Benchmark for A-type Pr2O3

Formation energy
- calculated, revTPSS: -3.317 eV/atom
- calculated, DFT (LDA): -3.568 eV/atom
- calculated, RPBE: -3.071 eV/atom
- calculated, revPBE+D3: -3.253 eV/atom
- calculated, r²SCANh: -3.579 eV/atom
- calculated, vdW-DF-cx: -3.414 eV/atom
- calculated, DFT (r2SCAN): -3.547 eV/atom
- calculated, PET-OMat (a learned potential that was trained on PBE), at its own relaxed structure and not DFT's: -3.293 eV/atom
- calculated, hybrid DFT (HSE06): -3.375 eV/atom
- calculated, PBE0: -3.411 eV/atom
- calculated, HSEsol: -3.454 eV/atom
- calculated, DFT (PBE): -3.268 eV/atom
- calculated, DFT (PBEsol): -3.35 eV/atom
- calculated, optB88-vdW: -3.567 eV/atom
- experiment: -432.5 kcal/mol, or -3.751 eV/atom (formation enthalpy, hexagonal, 298 K)
- experiment: -1810 kJ/mol, or -3.752 eV/atom (formation enthalpy, powder, 298.15 K, assessed solution calorimetry)